Relaxed structures from a DFT study of interstitial Si in La2O3 (Ia-3)

They can include metastable forms and reference structures, such as a clean host or a free molecule. Learned potentials proposed many of the starting structures, and made any amorphous part.

A periodic cell (La64O96Si), relaxed in r2SCAN:
161
Lattice="-11.3787 -11.3787 0 -11.3787 0 -11.3787 0 -11.3787 -11.3787" pbc="T T T"
O -12.976 -12.865 -21.625
O -15.909 -15.485 -21.295
O -18.512 -18.217 -21.168
La -14.549 -17.061 -19.901
La -13.869 -11.398 -19.898
Si -10.493 -11.586 -19.728
La -11.447 -8.53 -19.66
La -17.085 -14.224 -19.587
O -9.696 -10.157 -19.11
O -18.551 -15.92 -18.646
O -15.66 -12.541 -18.644
O -18.059 -21.141 -18.489
O -15.88 -18.64 -18.537
O -12.774 -13.196 -18.453
O -21.175 -18.579 -18.226
O -15.54 -15.642 -18.225
O -12.983 -9.934 -18.185
La -14.22 -19.589 -17.061
La -17.096 -17.1 -17.084
La -19.912 -14.557 -17.064
La -8.493 -8.883 -17.106
La -11.358 -5.717 -17.064
La -14.334 -13.979 -17.008
La -11.469 -11.526 -17.012
O -15.43 -21.298 -15.854
O -18.702 -18.574 -15.925
O -12.977 -15.651 -15.871
O -9.825 -12.874 -15.858
O -15.495 -9.91 -15.912
O -10.213 -9.836 -15.719
O -12.562 -18.669 -15.595
O -18.214 -15.502 -15.601
O -15.971 -12.925 -15.567
O -12.532 -7.279 -15.604
O -15.636 -18.241 -15.483
O -21.28 -15.915 -15.475
O -9.914 -15.915 -15.493
O -12.853 -12.588 -15.46
O -7.143 -10.234 -15.501
La -17.08 -19.928 -14.545
La -11.379 -14.276 -14.525
La -19.581 -17.067 -14.221
La -13.927 -17.081 -14.21
La -14.543 -11.364 -14.244
La -8.855 -11.403 -14.243
La -3.147 -11.398 -14.185
La -13.877 -5.694 -14.226
La -11.382 -19.891 -13.887
La -17.083 -14.216 -13.885
La -5.689 -14.236 -13.907
La -11.351 -8.541 -13.931
O -12.852 -21.572 -12.977
O -9.905 -18.216 -12.958
O -15.633 -15.902 -12.951
O -7.154 -12.553 -12.979
O -12.808 -10.213 -12.992
O -9.902 -6.851 -12.974
O -18.529 -12.52 -12.947
O -15.852 -9.775 -12.86
O -4.586 -9.838 -12.86
O -12.552 -15.496 -12.824
O -10.217 -12.982 -12.836
O -21.61 -12.939 -12.777
O -6.841 -7.26 -12.839
O -12.53 -4.112 -12.841
O -15.442 -12.841 -12.568
O -9.778 -9.921 -12.583
O -12.913 -7.153 -12.551
O -12.971 -18.509 -12.548
O -18.705 -15.566 -12.516
O -7.262 -15.609 -12.545
O -4.108 -12.861 -12.525
La -8.518 -19.598 -11.362
La -11.376 -17.077 -11.378
La -14.216 -14.561 -11.371
La -8.53 -13.907 -11.382
La -19.893 -13.841 -11.366
La -16.978 -11.359 -11.439
La -11.36 -11.394 -11.394
La -5.693 -11.398 -11.366
La -0.078 -11.284 -11.359
La -14.161 -8.855 -11.394
La -2.933 -8.811 -11.416
La -8.535 -8.21 -11.382
La -11.354 -5.667 -11.391
La -5.716 -5.667 -11.351
La -14.223 -3.183 -11.381
O -18.489 -9.876 -10.282
O -9.784 -15.615 -10.214
O -12.948 -12.852 -10.224
O -7.297 -9.922 -10.222
O -15.439 -7.142 -10.237
O -4.156 -7.135 -10.214
O -9.813 -4.121 -10.178
O -1.323 -9.602 -10.005
O -10.223 -18.652 -9.922
O -15.873 -15.513 -9.901
O -18.08 -13.014 -9.941
O -6.867 -12.977 -9.915
O -12.497 -9.799 -9.929
O -10.219 -7.251 -9.926
O -12.833 -15.922 -9.787
O -9.916 -12.547 -9.802
O -15.546 -10.22 -9.807
O -4.259 -10.231 -9.786
O -7.173 -6.852 -9.799
O -12.841 -4.567 -9.786
O -9.696 -0.712 -9.82
La -11.366 -14.238 -8.863
La -16.981 -8.486 -8.901
La -5.705 -8.548 -8.857
La -11.479 -2.917 -8.748
La -8.867 -17.089 -8.53
La -19.073 -11.401 -8.506
La -13.859 -11.385 -8.536
La -8.22 -11.385 -8.535
La -8.872 -5.685 -8.533
La -3.162 -5.721 -8.534
La -11.371 -8.532 -8.203
La -5.593 -2.909 -8.162
O -15.536 -12.547 -7.262
O -9.921 -10.225 -7.268
O -12.838 -6.855 -7.266
O -1.46 -6.855 -7.272
O -7.152 -4.534 -7.289
O -6.87 -9.795 -7.151
O -10.216 -15.506 -7.147
O -12.496 -12.968 -7.143
O -4.536 -7.286 -7.149
O -10.259 -4.183 -7.148
O -7.301 -12.848 -6.85
O -9.787 -7.17 -6.854
O -12.954 -9.915 -6.848
O -4.062 -4.255 -6.83
O -7.071 -1.511 -6.755
La -8.572 -3.121 -5.75
La -14.161 -13.914 -5.677
La -11.367 -11.376 -5.675
La -5.706 -11.374 -5.694
La -8.536 -8.866 -5.685
La -2.846 -8.214 -5.686
La -11.379 -5.718 -5.664
La -5.7 -5.693 -5.68
La -16.953 -11.4 -5.611
O -9.777 -12.84 -4.497
O -7.271 -7.15 -4.53
O -1.546 -4.236 -4.517
O -10.224 -9.787 -4.217
O -6.864 -4.088 -4.247
O -4.459 -1.615 -4.202
O -12.81 -12.553 -4.086
O -7.165 -10.205 -4.082
O -4.227 -6.842 -4.101
La -5.689 -8.524 -3.174
La -11.35 -14.223 -3.147
La -8.204 -5.679 -2.856
La -8.877 -11.355 -2.817
O -4.222 -4.54 -1.597
O -6.849 -7.277 -1.46
O -9.818 -9.884 -1.151
La -5.684 -5.684 -0.016

A periodic cell (La64O96Si, charge +1, atomic moments summing to 0.5 μB), relaxed in r2SCAN:
161
Lattice="-11.3787 -11.3787 0 -11.3787 0 -11.3787 0 -11.3787 -11.3787" pbc="T T T"
O -12.932 -12.869 -21.594
O -15.904 -15.482 -21.295
O -18.517 -18.214 -21.177
La -14.554 -17.064 -19.898
La -13.88 -11.416 -19.89
Si -10.556 -11.553 -19.747
La -11.459 -8.452 -19.651
La -17.087 -14.224 -19.588
O -9.744 -10.219 -19.11
O -18.55 -15.92 -18.646
O -15.655 -12.541 -18.645
O -18.093 -21.132 -18.499
O -15.884 -18.643 -18.537
O -12.775 -13.21 -18.437
O -21.189 -18.595 -18.239
O -15.543 -15.645 -18.223
O -12.938 -9.939 -18.206
La -14.222 -19.59 -17.062
La -17.098 -17.101 -17.08
La -19.909 -14.555 -17.064
La -8.499 -8.876 -17.083
La -11.356 -5.703 -17.052
La -14.34 -13.993 -16.998
La -11.504 -11.51 -16.96
O -15.453 -21.299 -15.866
O -18.71 -18.577 -15.922
O -12.976 -15.656 -15.864
O -9.836 -12.87 -15.888
O -15.483 -9.912 -15.92
O -10.226 -9.839 -15.712
O -12.559 -18.671 -15.594
O -18.216 -15.507 -15.599
O -15.973 -12.927 -15.566
O -12.533 -7.278 -15.607
O -15.638 -18.242 -15.481
O -21.281 -15.916 -15.473
O -9.909 -15.919 -15.484
O -7.152 -10.226 -15.498
O -12.861 -12.591 -15.442
La -17.076 -19.923 -14.538
La -11.379 -14.283 -14.521
La -19.582 -17.071 -14.218
La -13.927 -17.09 -14.205
La -14.55 -11.365 -14.239
La -8.857 -11.406 -14.241
La -3.162 -11.393 -14.202
La -13.875 -5.692 -14.224
La -11.375 -19.887 -13.897
La -17.076 -14.226 -13.889
La -5.687 -14.231 -13.898
La -11.355 -8.538 -13.925
O -12.852 -21.579 -12.986
O -9.902 -18.223 -12.957
O -15.629 -15.909 -12.95
O -18.527 -12.536 -12.95
O -7.147 -12.544 -12.98
O -12.812 -10.211 -12.993
O -9.901 -6.854 -12.97
O -15.856 -9.776 -12.862
O -12.555 -15.498 -12.825
O -21.598 -12.954 -12.777
O -10.213 -12.982 -12.843
O -4.561 -9.818 -12.846
O -6.847 -7.264 -12.837
O -12.531 -4.104 -12.838
O -15.446 -12.844 -12.566
O -9.777 -9.924 -12.584
O -12.964 -18.523 -12.536
O -18.702 -15.574 -12.51
O -7.258 -15.607 -12.544
O -4.093 -12.852 -12.521
O -12.914 -7.151 -12.55
La -11.467 -22.702 -11.454
La -16.975 -11.361 -11.455
La -8.525 -19.592 -11.37
La -11.374 -17.064 -11.383
La -14.219 -14.56 -11.369
La -19.882 -13.874 -11.379
La -8.526 -13.901 -11.381
La -11.366 -11.393 -11.393
La -5.69 -11.393 -11.366
La -14.162 -8.853 -11.395
La -2.901 -8.832 -11.395
La -8.534 -8.215 -11.377
La -11.352 -5.675 -11.4
La -5.707 -5.683 -11.357
La -14.225 -3.183 -11.382
O -18.495 -9.872 -10.29
O -9.781 -15.609 -10.213
O -12.951 -12.852 -10.223
O -7.28 -9.92 -10.222
O -15.442 -7.139 -10.236
O -4.135 -7.149 -10.214
O -9.819 -4.121 -10.17
O -1.239 -9.685 -9.987
O -10.228 -18.639 -9.921
O -15.887 -15.511 -9.901
O -18.108 -13.002 -9.949
O -6.861 -12.97 -9.916
O -12.505 -9.798 -9.929
O -10.216 -7.247 -9.924
O -12.834 -15.922 -9.787
O -9.917 -12.546 -9.805
O -15.561 -10.219 -9.808
O -4.23 -10.236 -9.779
O -7.163 -6.853 -9.792
O -12.845 -4.573 -9.789
O -9.75 -0.735 -9.738
La -11.368 -14.234 -8.86
La -16.98 -8.469 -8.907
La -5.698 -8.55 -8.852
La -11.505 -2.969 -8.744
La -8.862 -17.077 -8.533
La -19.049 -11.364 -8.545
La -13.869 -11.383 -8.536
La -8.219 -11.381 -8.537
La -8.864 -5.688 -8.53
La -3.172 -5.706 -8.534
La -11.373 -8.531 -8.205
La -5.611 -2.905 -8.166
O -15.568 -12.541 -7.264
O -9.921 -10.22 -7.269
O -12.837 -6.847 -7.263
O -1.467 -6.838 -7.269
O -7.149 -4.535 -7.275
O -6.866 -9.793 -7.152
O -10.213 -15.507 -7.144
O -12.508 -12.966 -7.143
O -4.528 -7.286 -7.145
O -10.244 -4.162 -7.136
O -7.3 -12.846 -6.852
O -9.788 -7.162 -6.854
O -12.956 -9.913 -6.847
O -4.075 -4.244 -6.833
O -7.132 -1.491 -6.787
La -14.172 -13.906 -5.681
La -11.367 -11.375 -5.679
La -5.708 -11.375 -5.694
La -8.535 -8.862 -5.689
La -2.846 -8.213 -5.679
La -11.38 -5.721 -5.659
La -5.692 -5.698 -5.678
La -8.55 -3.149 -5.718
La -5.599 -0.023 -5.613
O -9.779 -12.841 -4.497
O -7.266 -7.149 -4.527
O -1.55 -4.231 -4.521
O -10.217 -9.788 -4.218
O -6.858 -4.09 -4.239
O -4.477 -1.607 -4.206
O -12.817 -12.549 -4.082
O -7.159 -10.205 -4.085
O -4.218 -6.847 -4.102
La -11.355 -14.228 -3.157
La -5.687 -8.524 -3.176
La -8.86 -11.36 -2.834
La -8.198 -5.685 -2.848
O -4.216 -4.533 -1.593
O -6.849 -7.279 -1.459
O -9.819 -9.904 -1.155
La -5.682 -5.679 -0.016

A periodic cell (La64O96Si, charge +2), relaxed in r2SCAN:
161
Lattice="-11.3787 -11.3787 0 -11.3787 0 -11.3787 0 -11.3787 -11.3787" pbc="T T T"
Si -21.763 -21.76 -21.762
O -13.092 -12.971 -21.573
O -15.952 -15.531 -21.26
O -18.541 -18.228 -21.145
La -14.534 -17.067 -19.861
La -13.847 -11.42 -19.887
La -17.032 -14.196 -19.559
La -11.237 -8.513 -19.537
O -18.494 -15.871 -18.626
O -15.542 -12.496 -18.645
O -18.231 -21.143 -18.54
O -15.873 -18.625 -18.493
O -12.496 -12.952 -18.524
O -9.863 -10.228 -18.505
O -12.913 -9.893 -18.316
O -21.148 -18.538 -18.229
O -15.451 -15.576 -18.202
La -19.861 -14.531 -17.068
La -5.725 -11.368 -17.088
La -14.199 -19.556 -17.03
La -17.034 -17.032 -17.035
La -11.355 -17.044 -17.032
La -14.192 -13.88 -17.03
La -17.033 -11.351 -17.046
La -11.347 -11.352 -17.012
La -8.512 -8.84 -16.999
O -15.533 -21.258 -15.95
O -18.627 -18.491 -15.873
O -12.944 -15.589 -15.877
O -9.772 -12.818 -15.865
O -15.448 -9.897 -15.902
O -18.201 -15.45 -15.578
O -15.879 -12.941 -15.59
O -12.526 -7.274 -15.606
O -12.499 -18.643 -15.54
O -15.579 -18.199 -15.451
O -21.261 -15.949 -15.531
O -12.818 -12.524 -15.454
O -7.136 -10.189 -15.46
O -10.197 -9.77 -15.546
O -9.9 -15.9 -15.446
La -17.07 -19.859 -14.533
La -11.351 -14.198 -14.514
La -3.304 -11.357 -14.321
La -19.559 -17.029 -14.198
La -13.883 -17.029 -14.19
La -8.832 -11.353 -14.18
La -14.515 -11.347 -14.2
La -13.889 -5.698 -14.24
La -17.03 -14.19 -13.881
La -5.701 -14.238 -13.888
La -11.346 -8.499 -13.864
La -11.424 -19.885 -13.846
O -12.974 -21.571 -13.09
O -21.574 -13.088 -12.973
O -18.525 -12.492 -12.955
O -9.896 -18.315 -12.912
O -15.591 -15.876 -12.942
O -7.086 -12.516 -12.932
O -12.805 -10.178 -12.935
O -9.888 -6.797 -12.926
O -12.527 -15.452 -12.816
O -10.181 -12.933 -12.804
O -15.865 -9.768 -12.821
O -4.531 -9.739 -12.811
O -6.84 -7.226 -12.814
O -12.527 -3.99 -12.829
O -12.955 -18.523 -12.494
O -7.276 -15.604 -12.524
O -18.646 -15.539 -12.497
O -15.455 -12.814 -12.526
O -3.994 -12.827 -12.525
O -9.757 -9.878 -12.5
O -12.932 -7.082 -12.518
La -17.047 -17.031 -11.354
La -19.886 -13.844 -11.423
La -17.013 -11.342 -11.356
La -2.852 -8.852 -11.416
La -14.18 -8.829 -11.356
La -17.089 -5.723 -11.371
La -11.343 -5.637 -11.379
La -14.323 -3.3 -11.358
La -11.355 -17.01 -11.346
La -14.201 -14.511 -11.349
La -8.503 -13.861 -11.345
La -5.642 -11.376 -11.344
La -11.347 -11.343 -11.345
La -8.505 -8.172 -11.345
La -8.516 -19.535 -11.235
O -9.773 -15.543 -10.195
O -12.936 -12.803 -10.179
O -0.698 -10.137 -10.19
O -18.506 -9.859 -10.229
O -7.201 -9.893 -10.196
O -15.461 -7.133 -10.191
O -4.066 -7.143 -10.237
O -9.796 -4.076 -10.178
O -10.191 -0.694 -10.139
O -10.231 -18.503 -9.861
O -15.903 -15.445 -9.9
O -18.317 -12.909 -9.895
O -6.8 -12.924 -9.888
O -12.501 -9.754 -9.88
O -10.198 -7.198 -9.896
O -12.821 -15.863 -9.772
O -9.881 -12.498 -9.756
O -15.546 -10.193 -9.773
O -4.081 -10.177 -9.796
O -7.124 -6.817 -9.754
O -12.812 -4.529 -9.743
La -5.649 -8.502 -8.85
La -11.417 -2.85 -8.853
La -11.357 -14.179 -8.829
La -17 -8.508 -8.842
La -8.844 -16.998 -8.51
La -13.864 -11.343 -8.502
La -8.175 -11.343 -8.503
La -19.538 -11.233 -8.514
La -3.152 -5.657 -8.527
La -8.851 -5.645 -8.506
La -11.346 -8.502 -8.174
La -5.712 -2.816 -8.203
O -15.607 -12.522 -7.274
O -1.434 -6.844 -7.299
O -9.897 -10.194 -7.2
O -4.5 -7.242 -7.152
O -12.815 -6.837 -7.227
O -7.153 -4.496 -7.245
O -10.192 -15.458 -7.133
O -12.519 -12.929 -7.084
O -6.82 -9.752 -7.123
O -10.238 -4.064 -7.145
O -7.228 -12.812 -6.839
O -12.928 -9.885 -6.799
O -9.755 -7.121 -6.819
O -4.11 -4.196 -6.845
O -7.298 -1.431 -6.846
La -11.373 -17.086 -5.724
La -14.242 -13.885 -5.699
La -2.82 -8.2 -5.713
La -5.682 -5.678 -5.681
La -8.529 -3.148 -5.66
La -11.38 -11.341 -5.639
La -8.507 -8.847 -5.647
O -1.592 -4.249 -4.571
O -9.743 -12.81 -4.53
O -7.246 -7.15 -4.498
O -4.573 -1.589 -4.25
O -6.846 -4.107 -4.198
O -7.147 -10.234 -4.066
O -10.18 -9.794 -4.079
O -4.199 -6.843 -4.109
O -12.831 -12.524 -3.991
La -11.359 -14.32 -3.302
La -5.661 -8.525 -3.151
La -8.855 -11.414 -2.852
La -8.204 -5.71 -2.818
O -4.252 -4.57 -1.591
O -6.847 -7.296 -1.432
O -10.139 -10.187 -0.696
La -0.629 -0.627 -0.628

A periodic cell (La32O48Si, charge +4), relaxed in HSE06:
81
Lattice="0 0 -11.3787 0 11.3787 0 11.3787 0 0" pbc="T T T"
La 2.803 3.141 -11.371
O 7.226 4.23 -10.262
O 4.203 1.468 -10.247
O 1.554 7.227 -10.196
O 9.731 9.858 -10.204
O 1.073 4.135 -9.922
O 6.801 7.248 -9.9
O 4.56 9.796 -9.923
O 7.287 1.228 -9.847
O 4.168 4.516 -9.795
O 9.868 6.76 -9.829
O 10.931 1.003 -9.47
O 1.358 10.454 -9.525
La 5.693 2.906 -8.893
La 11.319 8.292 -8.919
Si 0.444 0 -8.535
La 3.502 0.002 -8.536
La 8.73 -0.001 -8.535
La 2.516 5.688 -8.534
La 8.134 5.691 -8.534
La 11.321 3.087 -8.151
La 5.696 8.473 -8.175
O 10.931 10.377 -7.599
O 1.358 0.926 -7.544
O 4.167 6.864 -7.277
O 6.803 4.13 -7.172
O 9.867 4.619 -7.241
O 7.285 10.153 -7.221
O 4.561 1.581 -7.145
O 1.075 7.246 -7.147
O 9.73 1.522 -6.867
O 1.551 4.153 -6.871
O 7.226 7.148 -6.806
O 4.203 9.912 -6.825
La 2.909 2.545 -5.661
La 8.469 3.205 -5.678
La 5.623 5.685 -5.685
La 2.805 8.239 -5.696
La 5.71 0.014 -5.633
La 11.356 5.688 -5.617
La 8.379 8.77 -5.551
La 11.27 0.135 -5.436
O 7.257 1.456 -4.497
O 4.037 4.204 -4.539
O 9.772 7.157 -4.522
O 1.508 9.982 -4.508
O 1.188 1.647 -4.264
O 10.175 4.098 -4.212
O 4.465 7.277 -4.236
O 6.828 9.751 -4.212
O 4.222 1.165 -4.12
O 7.087 4.544 -4.101
O 1.437 6.878 -4.103
O 9.855 10.201 -4.146
La 5.649 2.881 -3.173
La 11.366 8.495 -3.178
La 8.149 0.001 -2.846
La 3.132 5.691 -2.844
La 8.809 5.688 -2.845
La 2.549 11.377 -2.846
La 11.364 2.884 -2.512
La 5.646 8.499 -2.519
O 1.437 4.501 -1.59
O 7.088 6.838 -1.591
O 4.223 10.215 -1.568
O 9.855 1.177 -1.545
O 6.826 1.627 -1.478
O 4.463 4.101 -1.456
O 10.173 7.282 -1.48
O 1.186 9.733 -1.427
O 1.51 1.398 -1.185
O 9.773 4.223 -1.166
O 4.039 7.176 -1.151
O 7.257 9.922 -1.194
La 11.271 11.246 -0.254
La 8.379 2.61 -0.143
La 11.359 5.693 -0.076
La 5.712 11.363 -0.055
La 5.626 5.692 -0.01
La 8.469 8.175 -0.011
La 2.907 8.835 -0.033

A periodic cell (La32O48Si, charge +2), relaxed in HSE06:
81
Lattice="0 0 -11.3787 0 11.3787 0 11.3787 0 0" pbc="T T T"
O 4.127 1.465 -10.243
O 7.18 4.267 -10.234
O 1.542 7.174 -10.209
O 9.778 9.917 -10.212
O 9.925 1.939 -10.056
O 1.146 4.119 -9.95
O 6.841 7.268 -9.905
O 4.55 9.755 -9.911
O 7.08 1.171 -9.815
O 4.187 4.534 -9.81
O 9.864 6.754 -9.843
O 1.453 10.251 -9.346
La 5.674 2.888 -8.894
La 11.34 8.267 -8.895
La 8.837 0.142 -8.64
La 2.508 5.627 -8.524
La 8.157 5.657 -8.545
La 3.508 11.346 -8.506
Si 0.463 11.266 -8.422
La 11.255 2.903 -8.325
La 5.748 8.485 -8.169
O 10.975 10.2 -7.428
O 1.45 0.741 -7.349
O 9.891 4.546 -7.286
O 4.195 6.853 -7.275
O 6.82 4.112 -7.166
O 1.111 7.185 -7.156
O 7.333 10.187 -7.246
O 4.573 1.575 -7.126
O 1.564 4.103 -6.897
O 9.795 1.492 -6.846
O 7.266 7.139 -6.811
O 4.255 9.882 -6.797
La 2.891 2.51 -5.672
La 8.502 3.19 -5.693
La 0.005 5.627 -5.668
La 5.643 5.68 -5.693
La 2.809 8.231 -5.701
La 5.751 0.002 -5.639
La 8.452 8.81 -5.605
La 11.293 0.117 -5.397
O 4.052 4.195 -4.556
O 9.809 7.152 -4.551
O 7.295 1.448 -4.511
O 1.546 9.957 -4.429
O 1.206 1.651 -4.215
O 10.186 4.093 -4.24
O 4.477 7.275 -4.243
O 6.861 9.724 -4.23
O 4.239 1.145 -4.104
O 7.11 4.534 -4.119
O 1.454 6.865 -4.118
O 9.875 10.157 -4.124
La 5.671 2.852 -3.179
La 0.007 8.506 -3.141
La 3.151 5.694 -2.86
La 8.821 5.712 -2.878
La 2.522 0.007 -2.778
La 8.168 11.366 -2.816
La 11.356 2.89 -2.512
La 5.641 8.514 -2.516
O 9.891 1.163 -1.647
O 1.449 4.532 -1.608
O 7.1 6.859 -1.595
O 4.189 10.19 -1.563
O 6.774 1.526 -1.523
O 4.513 4.126 -1.478
O 10.186 7.274 -1.477
O 1.127 9.831 -1.337
O 9.769 4.271 -1.241
O 4.025 7.188 -1.155
O 7.247 9.899 -1.178
O 1.524 1.475 -1.136
La 8.395 2.647 -0.113
La 11.348 5.653 -0.064
La 11.243 0.115 -0.032
La 2.836 3.17 -0.006
La 5.637 5.724 -0.001
La 8.502 8.193 -0.013
La 2.851 8.851 -0.003
La 5.698 11.372 -0.039

A periodic cell (La32O48Si, charge +1, net moment 1 μB), relaxed in HSE06 with forces of up to 0.22 eV/Å left:
81
Lattice="0 0 -11.3787 0 11.3787 0 11.3787 0 0" pbc="T T T"
La 2.828 3.171 -11.375
La 5.648 5.715 -11.377
O 4.23 1.514 -10.292
O 7.252 4.253 -10.237
O 1.539 7.266 -10.167
O 9.802 9.885 -10.222
O 10.15 1.702 -10.01
O 1.131 4.158 -9.932
O 6.845 7.263 -9.908
O 4.598 9.76 -9.948
O 7.165 1.156 -9.8
O 4.196 4.548 -9.805
O 9.89 6.803 -9.78
O 1.584 10.674 -9.748
La 5.737 2.902 -8.906
La 11.234 8.413 -8.751
La 3.664 0.02 -8.544
La 2.48 5.697 -8.534
La 8.161 5.688 -8.527
La 8.88 11.35 -8.514
Si 0.772 11.219 -8.381
La 11.271 2.952 -8.273
La 5.711 8.483 -8.168
O 1.583 1.172 -7.751
O 9.884 4.561 -7.263
O 4.176 6.84 -7.264
O 7.107 10.222 -7.265
O 6.844 4.114 -7.157
O 4.605 1.637 -7.124
O 1.106 7.204 -7.132
O 9.973 9.546 -7.048
O 1.544 4.167 -6.87
O 9.798 1.455 -6.831
O 7.21 7.109 -6.833
O 4.195 9.889 -6.786
La 2.853 2.514 -5.7
La 8.509 3.175 -5.685
La 5.63 5.661 -5.69
La 2.797 8.232 -5.717
La 11.372 5.657 -5.644
La 8.43 8.762 -5.605
La 11.236 11.26 -5.58
La 5.734 11.376 -5.63
O 7.279 1.473 -4.506
O 4.03 4.19 -4.547
O 9.786 7.104 -4.476
O 1.527 9.901 -4.482
O 1.129 1.551 -4.332
O 10.176 4.088 -4.222
O 4.499 7.274 -4.232
O 6.803 9.821 -4.17
O 4.191 1.176 -4.101
O 7.102 4.52 -4.105
O 1.454 6.843 -4.095
O 9.895 10.172 -4.052
La 5.657 2.847 -3.171
La 11.371 8.481 -3.14
La 2.488 0.004 -2.853
La 3.161 5.697 -2.85
La 8.179 0.004 -2.842
La 8.826 5.671 -2.831
La 0.005 2.875 -2.546
La 5.654 8.532 -2.513
O 9.906 1.194 -1.644
O 1.462 4.543 -1.592
O 7.108 6.855 -1.583
O 4.202 10.219 -1.592
O 6.842 1.586 -1.492
O 4.502 4.118 -1.462
O 10.183 7.265 -1.449
O 1.138 9.793 -1.406
O 1.544 1.477 -1.203
O 9.816 4.24 -1.177
O 7.29 9.91 -1.172
O 4.036 7.189 -1.141
La 5.751 0.01 -0.063
La 11.265 0.047 -0.103
La 8.505 2.561 -0.033
La 0.003 5.715 -0.028
La 8.51 8.191 -0.003
La 2.856 8.889 -0.009

A periodic cell (La32O48Si), relaxed in HSE06 with forces of up to 0.14 eV/Å left:
81
Lattice="0 0 -11.3787 0 11.3787 0 11.3787 0 0" pbc="T T T"
La 11.285 0.091 -11.377
La 2.833 3.169 -11.372
La 5.632 5.727 -11.371
La 2.838 8.915 -11.376
O 4.215 1.507 -10.282
O 9.765 9.89 -10.254
O 7.229 4.265 -10.238
O 1.539 7.257 -10.175
O 10.067 1.788 -10.03
O 1.133 4.143 -9.934
O 6.851 7.254 -9.904
O 4.614 9.745 -9.937
O 7.146 1.159 -9.804
O 4.194 4.545 -9.8
O 9.893 6.81 -9.778
O 1.639 10.671 -9.827
La 5.727 2.883 -8.901
La 11.26 8.459 -8.749
La 2.47 5.687 -8.531
La 8.181 5.672 -8.529
La 3.622 11.359 -8.506
La 8.898 11.364 -8.522
Si 0.837 11.18 -8.356
La 11.285 2.866 -8.285
La 5.731 8.482 -8.164
O 1.634 1.234 -7.739
O 9.889 4.529 -7.267
O 4.177 6.842 -7.277
O 7.129 10.219 -7.26
O 6.837 4.115 -7.158
O 4.629 1.621 -7.113
O 1.092 7.183 -7.145
O 9.985 9.559 -7.069
O 1.553 4.174 -6.859
O 9.758 1.453 -6.807
O 7.224 7.099 -6.833
O 4.246 9.871 -6.758
La 2.849 2.502 -5.718
La 8.508 3.169 -5.687
La 11.368 5.643 -5.663
La 5.623 5.666 -5.691
La 2.774 8.258 -5.749
La 8.452 8.768 -5.62
La 11.278 11.232 -5.63
La 5.754 11.37 -5.626
O 4.031 4.194 -4.551
O 7.281 1.469 -4.486
O 9.786 7.106 -4.481
O 1.537 9.893 -4.447
O 1.13 1.547 -4.334
O 10.171 4.09 -4.222
O 4.495 7.276 -4.238
O 6.826 9.812 -4.168
O 4.194 1.168 -4.102
O 7.093 4.526 -4.103
O 1.444 6.851 -4.107
O 9.906 10.166 -4.076
La 5.648 2.846 -3.175
La 11.368 8.492 -3.125
La 3.148 5.705 -2.858
La 2.476 0.009 -2.839
La 8.822 5.681 -2.842
La 8.206 11.377 -2.831
La 11.37 2.865 -2.544
La 5.646 8.531 -2.518
O 9.905 1.198 -1.63
O 1.452 4.547 -1.593
O 7.097 6.851 -1.584
O 4.197 10.224 -1.586
O 6.819 1.567 -1.503
O 4.506 4.126 -1.463
O 10.179 7.259 -1.446
O 1.12 9.813 -1.397
O 1.545 1.498 -1.199
O 9.803 4.254 -1.191
O 7.274 9.906 -1.177
O 4.029 7.194 -1.149
La 8.474 2.584 -0.054
La 5.742 0.01 -0.042
La 11.371 5.707 -0.014
La 8.509 8.194 -0.001

A periodic cell (La32O48Si, charge +3, net moment 1 μB), relaxed in HSE06:
81
Lattice="0 0 -11.3787 0 11.3787 0 11.3787 0 0" pbc="T T T"
La 2.813 3.136 -11.371
La 5.633 5.697 -11.37
O 4.233 1.474 -10.252
O 7.245 4.234 -10.266
O 1.547 7.212 -10.195
O 9.754 9.859 -10.227
O 1.086 4.124 -9.926
O 9.87 6.728 -9.892
O 6.804 7.262 -9.889
O 4.554 9.795 -9.926
O 7.317 1.201 -9.834
O 4.186 4.51 -9.791
O 1.401 10.51 -9.576
O 10.934 1.033 -9.504
La 5.733 2.917 -8.888
La 11.259 8.29 -8.857
Si 0.486 0.051 -8.585
La 3.523 0.017 -8.536
La 2.513 5.702 -8.539
La 8.169 5.756 -8.495
La 8.751 11.323 -8.509
La 11.319 3.092 -8.154
La 5.683 8.48 -8.167
O 1.391 0.988 -7.592
O 11.004 10.429 -7.638
O 4.167 6.858 -7.277
O 6.813 4.136 -7.163
O 9.853 4.589 -7.245
O 1.157 7.239 -7.159
O 7.225 10.182 -7.21
O 4.557 1.609 -7.145
O 9.734 1.5 -6.855
O 1.536 4.165 -6.87
O 7.125 7.137 -6.755
O 4.179 9.915 -6.822
La 2.89 2.552 -5.664
La 8.473 3.192 -5.682
La 5.596 5.661 -5.685
La 11.301 5.755 -5.668
La 2.802 8.232 -5.698
La 5.712 0.006 -5.632
La 8.369 8.683 -5.566
La 11.271 0.098 -5.462
O 7.248 1.462 -4.492
O 4.013 4.194 -4.517
O 9.732 7.141 -4.455
O 1.511 9.972 -4.506
O 1.174 1.627 -4.284
O 10.171 4.106 -4.221
O 4.457 7.267 -4.222
O 6.796 9.793 -4.195
O 9.854 10.198 -4.151
O 4.209 1.173 -4.113
O 7.076 4.527 -4.095
O 1.413 6.876 -4.105
La 5.641 2.872 -3.161
La 11.349 8.493 -3.177
La 2.551 11.371 -2.853
La 8.147 11.369 -2.861
La 3.119 5.695 -2.838
La 8.8 5.666 -2.828
La 11.367 2.886 -2.53
La 5.649 8.502 -2.523
O 9.864 1.176 -1.557
O 1.445 4.49 -1.593
O 7.087 6.836 -1.579
O 4.223 10.213 -1.564
O 6.832 1.628 -1.466
O 10.177 7.274 -1.482
O 4.471 4.109 -1.447
O 1.186 9.728 -1.436
O 1.523 1.396 -1.2
O 9.784 4.202 -1.169
O 7.264 9.919 -1.193
O 4.035 7.177 -1.14
La 11.272 11.242 -0.263
La 8.395 2.601 -0.127
La 11.366 5.7 -0.066
La 5.723 11.356 -0.053
La 8.486 8.169 -0.011
La 2.885 8.828 -0.017
